First-principles data

compound, space group, case, functional, result, lab value
Na4MgAu, I422, -1.5% biaxial strain in the (110) plane, PBEsol, unit-cell edge length a 7.809 Å; lattice constant c 5.315 Å; mass density 3.211 g/cm³; average nearest-neighbour interatomic distance 3.030 Å; min. Mg–1NN distance 2.657 Å; distance from magnesium to the furthest atom in its first coordination sphere 2.657 Å, -
Mn5Ga3B, P63/mcm, -, PBE, unit-cell edge length a 7.180 Å; lattice constant c 5.009 Å, -
CoB, Pnma, -, r2SCAN, unit-cell edge length a 5.116 Å; b-axis length 3.044 Å; lattice constant c 3.886 Å; mass density 7.654 g/cm³; average nearest-neighbour interatomic distance 1.951 Å; min. Co–1NN distance 2.066 Å, "a = 5.243, b = 3.037, c = 3.948 Å (diffraction, on the paper's own axes), density = 7.25 g/cm³ (single crystal, 291 K, specific gravity)"
Ga4AlIn3Sb8, R3m, -, LDA, unit-cell edge length a 8.777 Å; lattice constant c 21.57 Å; mass density 5.624 g/cm³; average nearest-neighbour interatomic distance 2.655 Å, -
Cd3Zn3S5Se, Pmm2, -, PBEsol, unit-cell edge length a 3.680 Å; b-axis length 5.313 Å; lattice constant c 11.18 Å; mass density 5.868 g/cm³; average nearest-neighbour interatomic distance 2.551 Å, -
ordered Si1.5Ge0.5C, P3m1, -, rev-vdW-DF2, unit-cell edge length a 3.032 Å; lattice constant c 20.97 Å; mass density 3.599 g/cm³; average nearest-neighbour interatomic distance 1.982 Å; min. Ge–1NN distance 2.504 Å; distance from germanium to the furthest atom in its first coordination sphere 2.543 Å, -
Hf3NbO8, Amm2, +0.75% biaxial strain parallel to (001), PBE, unit-cell edge length a 3.623 Å; b-axis length 7.244 Å; lattice constant c 10.42 Å; mass density 9.189 g/cm³; average nearest-neighbour interatomic distance 2.062 Å; min. O–1NN distance 2.033 Å, -
Cd5HgSe3Te3, Cm, +1% uniaxial strain parallel to [100], PBEsol, unit-cell edge length a 7.794 Å; b-axis length 13.29 Å; lattice constant c 7.733 Å; mass density 6.098 g/cm³; average nearest-neighbour interatomic distance 2.683 Å; min. Te–1NN distance 2.776 Å, -
Ag2FeGeO4, Pc, -, PBE+U, unit-cell edge length a 5.670 Å; b-axis length 5.862 Å; lattice constant c 8.869 Å; angle β between the conventional lattice vectors a and c 127.3 deg, -
CaAgGaSb2, P3m1, +1% biaxial strain parallel to (0001), PBEsol, unit-cell edge length a 4.566 Å; lattice constant c 7.294 Å; mass density 5.815 g/cm³; average nearest-neighbour interatomic distance 2.801 Å; min. Ca–1NN distance 3.115 Å; distance from calcium to the furthest atom in its first coordination sphere 3.965 Å, -
SrPbTi2O6, Fm-3m, -, PBE, unit-cell edge length a 7.911 Å; mass density 6.527 g/cm³; average nearest-neighbour interatomic distance 2.142 Å; min. O–1NN distance 1.978 Å; distance from oxygen to the furthest atom in its first coordination sphere 1.978 Å, -
Ba3VO5, I4/mcm, -, PBE+U, unit-cell edge length a 7.378 Å; lattice constant c 11.84 Å, -
Mg2GeSiN4, Pc, +2.25% uniaxial strain parallel to [100], LDA, unit-cell edge length a 5.163 Å; b-axis length 5.339 Å; lattice constant c 8.247 Å; mass density 3.839 g/cm³; average nearest-neighbour interatomic distance 1.839 Å; min. N–1NN distance 1.742 Å, -
LaFeSi, P4/nmm, -1% uniaxial strain parallel to [110], PBEsol, unit-cell edge length a 4.027 Å; lattice constant c 7.058 Å; mass density 6.466 g/cm³; average nearest-neighbour interatomic distance 2.526 Å; min. La–1NN distance 2.988 Å; distance from lanthanum to the furthest atom in its first coordination sphere 3.311 Å, "unstrained LaFeSi (PbFCl type, P4/nmm): a = 4.062, c = 7.179 Å"
SiGe, Pmma, -, PBEsol, unit-cell edge length a 3.926 Å; b-axis length 3.935 Å; lattice constant c 5.552 Å; mass density 3.900 g/cm³; average nearest-neighbour interatomic distance 2.388 Å; min. Ge–1NN distance 2.407 Å, -
W4S5Se3, Pm, -0.5% biaxial strain in the (001) plane, PBE+D3(BJ), unit-cell edge length a 5.511 Å; b-axis length 3.183 Å; lattice constant c 12.43 Å; mass density 8.627 g/cm³; average nearest-neighbour interatomic distance 2.436 Å; min. Se–1NN distance 2.520 Å, -